Calculated properties

[GGA-PBEsol] hcp scandium, at 1.5 GPa: lowest zone-center optical phonon frequency (negative if imaginary) = 138.1 1/cm
[GGA-PBE] MnCoPdNi (#47), -2% biaxial strain in the (100) plane: average volume per atom = 13 Å³ per atom
[r²SCAN] copper (#63): average volume per atom = 12 Å³ per atom [observed: Cu (Fm-3m): volume 11.81 Å³/atom (diffraction)]
[SevenNet-l3i5 (machine-learned potential)] HfTaNbC3 (I4mm) (remark: without LO-TO splitting): highest Γ-point phonon frequency = 654 1/cm
[r²SCAN] Cd2SbTaAs4 (#25), on the lattice of Zn2SbTaAs4: average nearest-neighbor distance = 2.484 Å, ⟨d⟩ from the Cd site to its 4 NNs = 2.565 Å
[RPBE] Mn2Fe2PtNi5 (#99), +1% uniaxial strain along [001]: net spin moment = 1.6 μB/atom
[GGA-PBEsol] CoRu (#221): heat of formation = 0.4 eV atom⁻¹
[DFT-LDA] berlinite AlPO4 (P3121), -1% biaxial strain in the (0001) plane: theoretical band gap Eg = 5.3 eV [observed: unstrained AlPO4 (phase not stated): optical gap 8.1 eV]
[HSE06@PBE] ordered Ge0.5Si0.5O2 (#113), +1.5% uniaxial strain along [001], other dimensions held: theoretical smallest direct gap = 4.656 eV
[rVV10] GaInNAs (#160), at 3 GPa: volume change = -5.063 %
[GGA-PBE] ZnFeCo4S8 (#216): average volume per atom = 16 Å³ per atom
[GGA-PBEsol] FeIr3Sn4 (#146) (remark: not the ground state): average volume per atom = 17 Å³ per atom
[r²SCAN] ordered Hf0.2Zr0.4Ti0.4N (#166): electronic density of states near the Fermi level (within about 0.2 eV) = 0.364 states/eV per atom
[PET-MAD-S 1.6 (machine-learned potential)] ordered Au3Sn0.5Ge0.5 (#25), -2.4% biaxial strain in the (001) plane (remark: doubtful: it relaxed to a cell whose proportions differ from the given one's by over 8%): average volume per atom = 18 Å³ per atom
[GGA-PBEsol] mercury(II) phosphide (#224): electronic density of states near the Fermi level (within about 0.2 eV) = 0.355 states/eV per atom
[GGA-PBEsol] Ca2FeTaO6 (#123), on the lattice of Pb2FeTaO6: net spin moment = 0.4 μB/atom
[BLYP] cadmoindite (cadmium indium sulfide): electron band mass = 0.11 m₀ [observed: electron mass 0.18 m_e]
[GGA-PBE] Ni6Al7In2 (#146): average volume per atom = 15 Å³ per atom
[RPBE] PtCo3GeS2 (#166), on the lattice of PtCo3SnS2: electronic density of states near the Fermi level (within about 0.2 eV) = 0.895 states/eV per atom, electron spin polarization in an energy window around EF = -46.23 %, maximum site-projected spin moment = 0.983 Bohr magnetons
[r²SCAN] HfZr2Ti3N6 (#8), -3% biaxial strain in the (001) plane: cell parameter a = 15.67 Å, b lattice parameter = 3.032 Å, lattice constant c = 5.524 Å, density = 7.901 g/cc, average nearest-neighbor distance = 2.126 Å, min. N–1NN distance = 2.071 Å
[DFT-LDA] MoCrSe6 (#225), on the lattice of MoCrS6: electronic density of states near the Fermi level (within about 0.2 eV) = 0.779 states/eV per atom, electron spin polarization in an energy window around EF = 10.87 %, maximum site-projected spin moment = 1.067 Bohr magnetons
[SCAN] Sr3CdFe2O6 (#12) (remark: doubtful: it includes the strain energy of another functional's geometry): heat of formation = -2.2 eV atom⁻¹
[PET-OMAD-S (machine-learned potential)] NbSiC2 (P3m1): isotropic shear modulus μ (Hill approximation) = 69.41 GPa, modulus of elasticity (Hill average) = 186.3 GPa, C11 = 325.6 GPa, C12 = 108.0 GPa, C13 = 136.1 GPa, C33 = 364.4 GPa
[GGA-PBEsol] yavapaiite-type BaMoP2O8, +2% uniaxial strain along [001], other dimensions held: maximum site-projected spin moment = 1.669 Bohr magnetons, energy relative to the unstrained structure = 1.476 meV atom⁻¹, applied uniaxial stress (σ > 0 for tension) = 2.103 GPa [observed: unstrained BaMoP2O8 (monoclinic yavapaiite-type, C2/m): ordered moment 1.42 μB (for Mo, 1.5 K, neutron powder diffraction)]
[GGA-PBE] FeTeS (#31), +4.5% shear strain between [001] and [100]: theoretical smallest direct gap = 0.519 eV
[GGA-PBE] B2 ruthenium aluminide, +1.6% uniaxial strain along [001], other dimensions held: lowest zone-center optical phonon frequency (negative if imaginary) = 297.3 1/cm
[r²SCAN] ordered Hf0.2Ti0.8N (#87), -1.5% biaxial strain in the (100) plane: electronic density of states near the Fermi level (within about 0.2 eV) = 0.428 states/eV per atom, energy relative to the unstrained structure = 9.293 meV atom⁻¹, mean in-plane stress (negative in compression) = -10.05 GPa
[PBE0@PBE] ordered GaSe0.5S0.5, two-dimensional crystal: theoretical band gap Eg = 3.6 eV
[GGA-PBEsol] Pb2YNbO6 (#225) (remark: doubtful): lowest zone-center optical phonon frequency (negative if imaginary) = -196.7 1/cm
[optB88-vdW] LiAg3Cl4 (#215): theoretical smallest direct gap = 2.091 eV
[LAK] titanium orthosilicate (#216): heat of formation = -3.1 eV atom⁻¹
[GGA-PBE] NbWS4, two-dimensional crystal, +3.6% biaxial strain in its plane: electron work function = 6.0 eV